| Formula | Space group | expt. | Functional | Result |
|---|---|---|---|---|
| LaCuO3 | Imma, #74 | LaCuO3 (P4/mmm): volume = 11.59 Å³/atom (diffraction) | DFT-r2SCAN | V/N 11.5 A^3/atom |
| NbB3C3 | Pm-3n, #223 | - | DFT-PBE | E_f 0.69 eV/atom |
| BaPt2Ga | P63/mmc, #194 | - | DFT-r2SCAN | computed electronic band gap 0.00 eV |
| WOF4 | I4, #79 | WOF4 (monoclinic, C2/m): formation enthalpy = -1394.5 kJ/mol (298 K) | DFT-r2SCAN | E_f -2.80 eV/atom |
| LiAlS2 | Pna21 | - | DFT-r2SCAN | elastic shear modulus 25 GPa; elastic modulus 63 GPa |
| tetragonal CsPb2Br5 | - | - | an optimally tuned hybrid (PBE-based) | tuned percentage of short-range HF exchange 38.4 %; second central moment of the Wannier function used in the tuning procedure 2.39 Å² |
| Rb(HF)F·H2O | Cc | - | DFT-r2SCAN | magnetization M 0.00 μB per atom |
| Rb3ScV2O8 | P-3m1, #164 | - | r2SCAN+rVV10 | elastic shear modulus 32 GPa; elastic modulus 81 GPa |